Calculated properties

Task: estimate the DFT-PBEsol result for Pb3SnZn2Rh8Fe2 [I4/mmm].
Answer: average DOS within approximately ±0.4 eV of the Fermi level 0.698 states/eV per atom, spin polarisation in the vicinity of the Fermi level -55.23 % and largest on-site spin moment 3.170 μB

Task: estimate the DFT (LDA) result for SrPdFeAs2 [F222] (+0.8% uniaxial strain along [001]).
Answer: average DOS within approximately ±0.4 eV of the Fermi level 0.622 states/eV per atom and largest on-site spin moment 2.079 μB

Q: What does DFT-r2SCAN give for Hf7TaN4 [P3m1] (same cell size and shape as TaNb7N4)?
A: The average DOS within approximately ±0.4 eV of the Fermi level is 0.521 states/eV per atom.

Task: estimate the PBEsol+SOC result for L10 PdFe (magnetic configuration: parallel).
Answer: average DOS within approximately ±0.4 eV of the Fermi level 0.745 states/eV per atom, largest on-site spin moment 2.872 μB and largest magnitude of the atomic orbital moment μL 0.058 μB
When PdFe (P4/mmm) is measured, the ordered moment is 3.01 μB (for Fe, extrapolated from room temperature to 0 K, by neutron diffraction).

Task: estimate the DFT-PBEsol result for Ru6TaTi5 [Cmmm] (same cell size and shape as Ti5TaCo6).
Answer: average DOS within approximately ±0.4 eV of the Fermi level 0.393 states/eV per atom

Q: What does revTPSS give for IrSbTe [P2_1/c]?
A: The average DOS within approximately ±0.4 eV of the Fermi level is 0.078 states/eV per atom.

Task: estimate the r2SCAN+D4 result for pyrite LiO2.
Answer: average DOS within approximately ±0.4 eV of the Fermi level 1.210 states/eV per atom

Task: estimate the r2SCAN+D3(BJ) result for Ti5Pt6W [Cmmm] (same cell size and shape as WRu6Ti5).
Answer: average DOS within approximately ±0.4 eV of the Fermi level 0.843 states/eV per atom

Q: What does DFT (LDA) give for Sn2CuO3 [P4mm] (under uniaxial strain of +1.5% in the [110] direction)?
A: The average DOS within approximately ±0.4 eV of the Fermi level is 0.341 states/eV per atom.

Task: estimate the DFT-PBEsol result for Sc5GaAs6 [P4/mmm].
Answer: average DOS within approximately ±0.4 eV of the Fermi level 0.251 states/eV per atom

Q: What does DFT-PBEsol give for ZnNiBa6 [P-31c]?
A: The average DOS within approximately ±0.4 eV of the Fermi level is 1.152 states/eV per atom, the polycrystalline shear modulus in the Voigt-Reuss-Hill approximation is 6.70 GPa, the E_Hill is 16.92 GPa, the c11 is 21.44 GPa, the c12 is 7.38 GPa and the c13 is 6.49 GPa.

Task: estimate the DFT-PBEsol result for Y2LaO4 [Cmcm] (biaxially strained by -0.75% in the (001) plane) (remark: doubtful: the average over energy may be far from the value at the Fermi level itself, and can even change the other way).
Answer: average DOS within approximately ±0.4 eV of the Fermi level 0.229 states/eV per atom

Q: What does mTASK give for WLuO4 [C2/c]?
A: The average DOS within approximately ±0.4 eV of the Fermi level is 0.327 states/eV per atom.

Task: estimate the r2SCAN+D3(BJ) result for TaV3S2Se4Te2 [P3m1].
Answer: average DOS within approximately ±0.4 eV of the Fermi level 0.369 states/eV per atom, spin polarisation in the vicinity of the Fermi level 4.67 % and largest on-site spin moment 1.230 μB

Q: What does DFT-PBEsol give for Ni2PtCoSi4 [Amm2] (Amm2 site ordering, fraction of unlike pairs = 50%) (remark: doubtful: it relaxed to a cell whose proportions differ from the given one's by over 8%)?
A: The average DOS within approximately ±0.4 eV of the Fermi level is 0.365 states/eV per atom and the relative energy vs. the I4mm ordering with 100% heteroatomic pairs is -19.76 meV/atom.

Task: estimate the DFT-PBEsol result for Ti3ZrBi2P2 [P-6m2] (P3m1 order with 23% unlike pairs) (remark: doubtful: a label or description may not fit the structure that was computed).
Answer: average DOS within approximately ±0.4 eV of the Fermi level 0.520 states/eV per atom and relative energy vs. the P3m1 ordering with 27% heteroatomic pairs 1.856 meV/atom